{"formula": "tetragonal Ba3GeSe4", "sg": "P4/mmm", "xc": "HSE", "calculated smallest direct gap [eV]": 1.765, "median energy of the optical transitions [eV]": 4.401}
{"formula": "N", "sg": "P-1", "experimental value": "N2 (Pa-3): optical gap = 8.5 eV (film, 6 K, VUV absorption)", "xc": "vdW-DF-cx", "calculated smallest direct gap [eV]": 7.029}
{"formula": "In2B2Al3P7", "sg": "R3m", "xc": "GGA-PBEsol", "calculated smallest direct gap [eV]": 0.183}
{"formula": "Föppl-structure LiO", "case": "initial space group P63/mmc", "experimental value": "optical gap = 3.0 eV (powder, 295 K, UV/Vis diffuse reflectance)", "xc": "TM", "calculated smallest direct gap [eV]": 2.292}
{"formula": "trigonal Sn3S5Se", "sg": "P3m1", "xc": "r²SCAN+rVV10", "calculated smallest direct gap [eV]": 0.351}
{"formula": "monoclinic ferrocene (C10H10Fe)", "case": "under an applied pressure of 2 GPa", "xc": "HSE06+D3", "calculated smallest direct gap [eV]": 4.876}
{"formula": "cristobalite-type GeO2", "sg": "P41212", "experimental value": "GeO2 (rutile, P42/mnm): band gap = 4.68 eV", "xc": "DFT-LDA", "calculated smallest direct gap [eV]": 3.427}
{"formula": "C24H18N6", "sg": "P-1", "xc": "r²SCAN+D3(BJ)", "calculated smallest direct gap [eV]": 0.240}
{"formula": "monoclinic GaIn3Se3S", "sg": "Cm", "case": "(100) plane strained biaxially by -1%", "xc": "r²SCAN0", "calculated smallest direct gap [eV]": 2.434}
{"formula": "monoclinic NaSbSe2", "sg": "C2/c", "experimental value": "NaSbSe2 (Fm-3m): band gap = 1.3 eV (298 K, approximate)", "xc": "GGA-PBEsol", "remark": "doubtful: the gap is so narrow that the bands may be crossed or inverted", "calculated smallest direct gap [eV]": 0.147}
{"formula": "layered perovskite Ti2La2O7", "sg": "P21", "experimental value": "optical gap = 4.0 eV", "xc": "r²SCAN", "calculated smallest direct gap [eV]": 3.334}
{"formula": "C8H6N2O2Se4", "sg": "P-1", "xc": "HSE06+D3(BJ)", "calculated smallest direct gap [eV]": 1.353, "hole mass (harmonic mean over directions) [m_e]": 0.526}